Calculated properties

formula; symmetry; case; observed; functional; remark; E_vac − EF [eV]
rhombohedral Li₂Mg₄CoAu; R-3m, rhombohedral; (11-20) surface, 11.3 Å film; -; WC; -; 3.46
monoclinic FeNiB₂; P2₁/m, monoclinic; (010) surface, 9.0 Å film; -; PBE; doubtful; 5.01
Zr₂AlN MAX phase; -; (10-10) surface, 5.6 Å film; -; AM05; -; 3.53
WMoSi4; P4/mmm; (101) surface, 11.9 Å film; -; PBE; -; 5.12
Rh; -; (110) surface, 10.7 Å film; work function 4.8 eV ((110) face); PBEsol; -; 4.66
B2 HfRu; Pm-3m, cubic; (110) surface, 6.8 Å film; -; r²SCAN; -; 4.47
orthorhombic TiTaNbC₃; Imm2, orthorhombic; (010) surface, 4.4 Å film; -; r²SCAN; -; 3.37
rhombohedral C; R-3m, rhombohedral; ultrathin sheet, 5 layers; C (graphene, P63/mmc): work function 4.31 eV (monolayer, film, 300 K, scanning Kelvin probe microscopy with gold-calibrated tip); PBE; -; 4.34
WMoN; I41md; (110) surface, 7.5 Å film; -; WC; -; 4.34
cubic Li₂ZnGe; F-43m, cubic; (110) surface, 8.6 Å film; -; PBEsol; -; 3.38
monoclinic NbWTe₄; Cm, monoclinic; ultrathin sheet, 2 layers; -; vdW-DF-cx; -; 5.10
Ni2Cu; I4/mmm; (100) surface, 4.9 Å film; -; PBE; -; 4.02